{"compound": "Pb2FeNbO6", "space_group": "P4/mmm", "method": "r2SCAN+rVV10", "average volume per atom [Å3/atom]": 12.7}
{"compound": "In3AlN4", "space_group": "Pm", "system": "+1.5% biaxial strain in the (001) plane", "method": "GGA-PBEsol", "average volume per atom [Å3/atom]": 14.3}
{"compound": "Hg3SeTe2", "space_group": "P3m1, No. 156", "system": "uniaxial strain ε = -1.2% along [0001]", "method": "optB88-vdW", "average volume per atom [Å3/atom]": 34.4}
{"compound": "Nb3TaSe8", "space_group": "C2/m, No. 12", "system": "at 5 gigapascals", "method": "GGA-PBEsol", "average volume per atom [Å3/atom]": 20.1}
{"compound": "Mo6Ti", "space_group": "Fmmm, No. 69", "method": "EAM (force field)", "average volume per atom [Å3/atom]": 15.9}
{"compound": "InSc4N5", "space_group": "R-3m, No. 166", "system": "+0.75% equibiaxial strain in (10-10)", "method": "GGA-PBE", "average volume per atom [Å3/atom]": 12.0}
{"compound": "PbSnSSe", "space_group": "P3m1, No. 156", "method": "rev-vdW-DF2", "average volume per atom [Å3/atom]": 33.6}
{"compound": "ZrHfO4", "space_group": "P-4m2, No. 115", "method": "rev-vdW-DF2", "average volume per atom [Å3/atom]": 11.2}
{"compound": "MgSnO2", "space_group": "Imma", "system": "Imma order", "method": "GGA-PBE", "average volume per atom [Å3/atom]": 18.1}
{"compound": "MoTiS2Se2", "space_group": "P3m1, No. 156", "method": "PBE+D3(BJ)", "average volume per atom [Å3/atom]": 19.0}
{"compound": "1T-TiSe2", "method": "PBE+D3(BJ)", "average volume per atom [Å3/atom]": 20.5, "lab value": "volume 21.60 Å³/atom (diffraction)"}
{"compound": "PtZrSi", "space_group": "Pnma, No. 62", "method": "GGA-PBE", "average volume per atom [Å3/atom]": 16.5, "lab value": "volume 16.17 Å³/atom (295 K, diffraction)"}